First-principles data

## cubic boron nitride (BN) (#216), +1.2% uniaxial strain along [110]
TPSS results
harmonic average of the effective mass of holes over crystal directions: 0.573 mₑ
E_strain: 2.190 meV/atom
uniaxial normal stress (compression negative): 10.22 GPa

## layered lithium niobite, +0.75% biaxial strain in the (0001) plane
DFT (LDA) results
average volume per atom: 9 A^3/atom
experimental value: unstrained LiNbO2 (P63/mmc): volume = 9.66 Å³/atom (diffraction)

## delafossite RhCuO2, +1.6% biaxial strain in the (0001) plane
DFT-HSE06 results
calculated energy gap: 2.2 eV
experimental value: RhCuO2 (R-3m): optical gap = 1.9 eV (roughly, at an unstated temperature, by diffuse reflectance, on a powder)

## TiWN (P4/nmm)
DFT-PBEsol results
formation energy: -0.4 eV/atom

## wurtzite ZnO (P63mc)
DFT-PBE results
harmonic average of the effective mass of holes over crystal directions: 0.405 mₑ
experimental value: hole mass = 0.59 m_e (overall value)

## fluorite cadmium fluoride, at 3 GPa
WC results
harmonic average of the effective mass of holes over crystal directions: 2.777 mₑ

## tetragonal boron arsenate (BAsO4) (#82), on the lattice of BPO4
PBE0@PBE results
calculated energy gap: 7.2 eV

## face-centered cubic titanium
DFT-r2SCAN results
Debye temperature Θ_D from the average sound velocity: 381.2 K
experimental value: Ti (phase not stated): Debye temperature = 420 K (calorimetric, from low-temperature heat capacity)

## alpha-tantalum hemicarbide (#164), -2.4% biaxial strain in the (0001) plane
RPBE results
remark: doubtful
Fermi velocity averaged over the Fermi surface: 4.085 10⁵ m/s

## tetragonal ordered Mg0.5Hg0.5Se (#115)
DFT-PBEsol results
elastic constant C33: 55.61 GPa
elastic constant C44: 20.78 GPa
polycrystalline Poisson's ratio ν (Hill average): 0.366
longitudinal wave speed c_L in a polycrystal: 3.437 km/s
transverse sound velocity v_t of the polycrystalline aggregate: 1.581 km/s
Debye temperature Θ_D from the average sound velocity: 175.7 K

## gray antimony (Sb), at 1 GPa
DFT-PBEsol results
relative volume variation: -2.106 %

## face-centered cubic aluminum, at 2.5 GPa
DFT-PBEsol results
average volume per atom: 16 A^3/atom
experimental value: Al (Fm-3m) at ambient pressure: volume = 16.41 Å³/atom (diffraction)

## rock-salt LiCl (Fm-3m)
HSE06@PBE results
calculated energy gap: 7.9 eV
experimental value: band gap = 9.5 eV (NaCl structure, approximate value)

## wurtzite boron phosphide, at 4 GPa
PET-OMAD-S (machine-learned potential) results
Voigt–Reuss–Hill shear modulus: 139.5 GPa
Young's modulus (Voigt–Reuss–Hill average): 332.7 GPa
elastic constant C11: 376.5 GPa
elastic constant C12: 95.38 GPa
elastic constant C13: 59.75 GPa
elastic constant C33: 440.5 GPa
experimental value: BP (F-43m) at ambient pressure: shear modulus = 136 GPa, Young's modulus = 324 GPa

## cubic titanium monosilicide (TiSi) (#225)
vdW-DF-C09 results
DOS near E_F (about ±0.2 eV): 0.294 states/eV per atom
Fermi velocity averaged over the Fermi surface: 3.482 10⁵ m/s

## CuAu-I Ga0.5Al0.5As, -3.6% uniaxial strain along [001], other dimensions held
GFN1-xTB (tight binding) results
E_strain: 8.143 meV/atom
uniaxial normal stress (compression negative): -3.228 GPa

## trigonal TiSiC2 (#156), -1% uniaxial strain along [0001]
DFT-PBEsol results
lowest q = 0 optical phonon frequency ν_opt (minus sign if imaginary): 203.9 1/cm
Tr(κ_L)/3 at room temperature: 87.09 W/(m·K)
κ_L perpendicular to c at room temperature: 100.1 W/(m·K)
c-axis κ_lat at room temperature: 61.15 W/(m·K)
κ_l,avg (300 K, no isotope scattering): 92.93 W/(m·K)

## body-centered cubic rubidium, +1.6% biaxial strain in the (111) plane
DFT-PBEsol results
cell length a: 5.613 Å
volumetric mass density: 1.606 g cm⁻³
mean nearest-neighbor separation: 4.775 Å
shortest bond length from Rb to its first coordination sphere: 4.775 Å
longest Rb bond length in the first coordination shell: 4.889 Å
ε_zz (z normal to the (111) plane): -1.064 %
experimental value: unstrained Rb (Im-3m): density = 1.53 g/cm³ (at STP); unstrained Rb (bcc, Im-3m): a = 5.631 Å

## trigonal WGeC2 (#156), on the lattice of WSiC2
DFT-r2SCAN results
mean nearest-neighbor separation: 1.951 Å
average nearest-neighbor distance at the 4-coordinate Ge site: 1.927 Å

## Ru2CuAl (I-4m2)
SevenNet-l3i5 (machine-learned potential) results
B_0: 207 GPa

## hcp rhenium (#194), +3% biaxial strain in the (10-10) plane
EAM (force field) results
average volume per atom: 15 A^3/atom
experimental value: unstrained Re (P63/mmc): volume = 14.71 Å³/atom (diffraction)

## tetragonal Al5PtTa2 (#123)
PW91 results
DOS near E_F (about ±0.2 eV): 0.807 states/eV per atom

## cubic tantalum carbide
revPBE results
DOS near E_F (about ±0.2 eV): 0.312 states/eV per atom
Fermi velocity averaged over the Fermi surface: 9.640 10⁵ m/s

## hexagonal zirconium dialuminide (ZrAl2) (#191)
PW91 results
remark: doubtful
DOS near E_F (about ±0.2 eV): 0.393 states/eV per atom

## Rb2SiF6 (Fm-3m), on the lattice of K2SiF6
DFT-PBEsol results
average electron effective mass: 0.51 mₑ

## Sr2ZnN2 (I4/mmm), at 5 GPa
DFT-PBEsol results
average volume per atom: 18 A^3/atom
experimental value: Sr2ZnN2 (I4/mmm) at ambient pressure: volume = 19.24 Å³/atom (diffraction)

## NiCu2Al (F-43m)
DFT (LDA) results
formation energy: -0.3 eV/atom

## BiH3 (Pm-3m)
DFT (LDA) results
DOS near E_F (about ±0.4 eV): 0.111 states/eV per atom

## Mg2Si (Fm-3m), -0.75% biaxial strain in the (001) plane
B3LYP results
calculated energy gap: 1.3 eV
experimental value: unstrained Mg2Si (antifluorite, Fm-3m): band gap = 0.77 eV (0 K)

## tetragonal SbGa3P4 (#121)
PBE+D3(BJ) results
DOS near E_F (about ±0.2 eV): 0.274 states/eV per atom

## AgPt (P4/mmm)
optB88-vdW results
remark: doubtful: the cell and its end members may not have kept one structure
mixing enthalpy (reference states: Pt and Ag, both in space group Fm-3m): 59.73 meV/atom

## rock-salt hafnium nitride
DFT-PBE results
average volume per atom: 12 A^3/atom
experimental value: volume = 11.53 Å³/atom (diffraction)